Computed values

PBE predicts that FeAl (Pm-3m) (+2.4% biaxial strain in the (001) plane, other dimensions held) has a mean nearest-neighbour distance of 2.529 Å, a shortest Al nearest-neighbour distance of 2.529 Å and a largest Al–ligand distance in the first coordination shell of 2.529 Å.
r²SCAN+rVV10 gives alpha-PtO2 (P-3m1) a theoretical minimum direct energy gap of 2.229 eV.
In experiments on Nb (Im-3m) at ambient pressure, the volume is 17.98 Å³/atom (diffraction). ADP (force field) predicts that Nb (at 10 GPa) has a volume per atom of 16.9 Å3/atom.
PBEsol gives GaInAl2N4 (P4/mmm, No. 123) (at 8 GPa) (remark: doubtful) a reciprocal of the direction-averaged inverse hole effective mass of 0.478 m_0.
LDA predicts that In4TeSe2S (P3m1) has an E_f of -0.46 eV atom⁻¹.
PBE predicts that SnSi4Ge5 (I-4m2, No. 119) has a volume per atom of 23.5 Å3/atom.
r2SCAN gives C54 TiSi2 (+1.5% uniaxial strain along [100]) a density of states within about 0.2 eV of the Fermi energy of 0.346 states/eV per atom.
r2SCAN gives NbSiC2 (P3m1, No. 156) (+1.5% uniaxial strain along [1-100]) a density of states within about 0.2 eV of the Fermi energy of 0.190 states/eV per atom.
GW (G0W0 from PBE) predicts that In2AlAs3 (P3m1, No. 156) has a theoretical energy gap of 0.84 eV.
r2SCAN gives W2CrO9 (Cmmm) an E_f of -1.90 eV atom⁻¹.
PBE+D3(BJ) predicts that PbZnSiS4 (R3m) (-1% biaxial strain in the (0001) plane) has a density of states within about 0.2 eV of the Fermi energy of 0.241 states/eV per atom, a strain energy of 1.790 meV per atom and an average in-plane stress (tensile positive) of -1.236 GPa.
Experimentally, Fe0.5Ni0.5 (alloy, Fm-3m) has a saturation moment per atom of 1.65 μB (magnetisation). PW91 predicts that L10 NiFe has a magnetic moment per atom of 1.67 μB per atom.